DFT results

When MoFeIrGe (space group F-43m, cubic) is calculated with PET-OMat-S (machine-learned potential) (remark: not the ground state), the V/N is 14.0 Å3/atom.

We ran PET-OMat-S (machine-learned potential) on NiSn2Bi (space group P2_1/m, monoclinic) (remark: doubtful) and found that its V/N is 23.1 Å3/atom.

When MnAg3Zn4 (space group P4/mmm) is calculated with PBEsol, the V/N is 14.6 Å3/atom.

When LaLi5 (space group F-43m) is calculated with HSE06, the V/N is 23.3 Å3/atom.

When PdGeSi (space group P4/nmm, tetragonal) is calculated with MACE-MPA-0 (machine-learned potential), the V/N is 16.7 Å3/atom.

We ran PBEsol on Ta3WAl12 (space group Immm, orthorhombic) (+3% biaxial strain in the (001) plane) and found that its V/N is 16.2 Å3/atom.

Measurements on unstrained AlN (P63mc) find a volume of 10.43 Å³/atom (diffraction). When B1 aluminum nitride (-2% uniaxial strain along [110]) is calculated with PBEsol, the V/N is 8.2 Å3/atom.

When Y3As2Bi (space group P-3m1) (P-3m1 order with 17% unlike pairs) is calculated with PBEsol, the V/N is 25.8 Å3/atom.

We ran PET-OMat-S (machine-learned potential) on Cd2Zn5S4Se3 (space group R3m, rhombohedral) and found that its V/N is 23.3 Å3/atom.

We ran vdW-DF2 on Au4InSn2Sb (space group I4/mmm, tetragonal) and found that its V/N is 27.5 Å3/atom.

When In2O3 (R-3c) at ambient pressure is measured, the volume is 12.61 Å³/atom (diffraction). When indium sesquioxide (space group C2/m, monoclinic) (at 15 GPa) is calculated with PET-OMat-S+D3(BJ) (machine-learned potential), the V/N is 11.6 Å3/atom.

When ZrNiSi (space group P-62m, hexagonal) is calculated with r2SCAN, the V/N is 14.9 Å3/atom.

We ran PBEsol on TaNi2Si2 (space group I4/mmm, tetragonal) and found that its V/N is 12.6 Å3/atom.

When B4N2PSb (space group Cm, monoclinic) is calculated with GFN1-xTB (tight binding), the V/N is 10.8 Å3/atom.

When BaPtZn3 (space group Pm-3m, cubic) is calculated with LDA+SOC, the V/N is 22.1 Å3/atom.

When Ge5Si4C (space group Imm2, orthorhombic) is calculated with PBEsol, the V/N is 19.1 Å3/atom.

As measured, unstrained TlPbI3 (Cmcm) has a volume of 40.81 Å³/atom (diffraction). We ran PET-MAD-S 1.6 (machine-learned potential) on thallium lead iodide (space group Cmcm, orthorhombic) (+1.2% biaxial strain in the (001) plane) and found that its V/N is 42.8 Å3/atom.

When WMo2Te6 (space group C2/m, monoclinic) (-1.2% biaxial strain in the (001) plane) is calculated with r2SCAN+rVV10, the V/N is 25.4 Å3/atom.

We ran r2SCAN on Fe2NiPd (space group P4/nmm, tetragonal) and found that its V/N is 12.5 Å3/atom.

As measured, unstrained WSi2 (I4/mmm) has a volume of 13.48 Å³/atom (diffraction). We ran r2SCAN on tungsten disilicide (space group Pnma, orthorhombic) (-0.8% biaxial strain in the (001) plane) and found that its V/N is 13.9 Å3/atom.

We ran SevenNet-0 (machine-learned potential) on SrTi2ZrO6 (space group P4/mmm, tetragonal) and found that its V/N is 11.9 Å3/atom.

When Co3Ni7 (space group Amm2) (-1% uniaxial strain along [100]) is calculated with PBEsol, the V/N is 10.3 Å3/atom.

We ran r2SCAN on BaCa5O6 (space group C2/m, monoclinic) (-1.5% biaxial strain in the (001) plane) and found that its V/N is 14.8 Å3/atom.

When ordered Sn1.5Si1.5N4 (space group C2, monoclinic) (+0.5% uniaxial strain along [001]) is calculated with r2SCAN, the V/N is 12.1 Å3/atom.